According to PBEsol, Al4PAs2Sb (Pm) (+0.8% uniaxial strain along [001]) has an energy difference ΔE with respect to the unstrained lattice of 0.472 meV/atom and a uniaxial stress (+ tensile, − compressive) of 0.811 GPa. At the PBE level, ordered Si0.5Ge0.5 (Pmma, #51) shows a volume of 21.9 Å³ per atom. According to optB88-vdW, KHgCl3 (Pm-3m, #221) has a volume of 30.2 Å³ per atom. According to PBE, Ta4FeGe3 (I4/mcm) has a heat of formation of -0.27 eV atom⁻¹. According to vdW-DF2, CoGe2 (Cmce) (+1% uniaxial strain along [010]) has a DOS within ~0.4 eV of E_F of 0.435 states/eV per atom. According to PET-MAD-S 1.6 (machine-learned potential), ordered InSb0.5As0.5 (P-4m2, #115) has a relative energy E_rel (reference: I-42d structure) of 8.34 meV/atom. At the PBE level, PrNiP4 (Pbam, #55) shows a volume of 19.6 Å³ per atom. At the SevenNet-0 (machine-learned potential) level, MoGeO4 (Cmmm, #65) (remark: doubtful: it relaxed to a cell whose proportions differ from the given one's by over 8%) shows a B_0 of 204 GPa. According to PBE, TiW (Cmmm) (+1% biaxial strain in the (010) plane) has a cell length a of 3.205 Å, a b of 4.502 Å, a c of 4.530 Å, a calculated density of 11.78 g cm⁻³, an average nearest-neighbor distance ⟨d_NN⟩ of 2.763 Å and a minimum first-shell coordination distance d_min of W of 2.763 Å. In experiments on unstrained FePb2TaO6 (alloy, R3m), the ordered moment is 3.08 μB (for Fe, 10 K, neutron powder diffraction). According to PBEsol, FePb2TaO6 (Fm-3m, #225) (+1% biaxial strain in the (111) plane) (remark: doubtful) has a maximum site-projected spin moment of 4.005 Bohr magnetons and an energy difference ΔE with respect to the unstrained lattice of -50.53 meV/atom. According to PBEsol, NbWAsP3 (Cm, #8) has a volume of 15.5 Å³ per atom. According to PBE, NiAu2O4 (I41/a) (+1% biaxial strain in the (001) plane) has a cell length a of 5.606 Å, a c of 11.03 Å, a calculated density of 9.896 g cm⁻³, an average nearest-neighbor distance ⟨d_NN⟩ of 1.941 Å, a minimum first-shell coordination distance d_min of O of 1.890 Å and a maximum first-shell O–neighbour separation r_max of 2.081 Å. At the PBEsol level, TaNb3As2P2 (Cm, #8) shows a heat of formation of -0.90 eV atom⁻¹. According to SevenNet-l3i5 (machine-learned potential), Bi2ScFeO6 (R3) has a lowest zone-centre optic mode frequency (negative when imaginary) of 79.11 cm-1. According to PET-OMAD-S+D3(BJ) (machine-learned potential), Cu2InAlO4 (P-3m1, #164) (-1% biaxial strain in the (10-10) plane) has an energy difference ΔE with respect to the unstrained lattice of 2.532 meV/atom and a mean biaxial stress (tension positive) of -3.532 GPa. At the PBEsol level, Pd4InBi (P-6m2, #187) shows a DOS within ~0.2 eV of E_F of 0.516 states/eV per atom.